Calculated properties

Cu2CdSiTe2S2 (Fmm2), (010) facet by r2SCAN → surface energy 0.49 J/m²
MnZn5 intermetallic (Cmmm) by r2SCAN → energy of formation -0.06 eV per atom
SrPtIn2 intermetallic (Cmcm), v_In[0], In-rich by r2SCAN → defect formation energy 1.57 eV
alpha-copper(II) orthovanadate by r2SCAN+U → volume 12.0 Å³ per atom [measured: volume = 11.98 Å³/atom (diffraction)]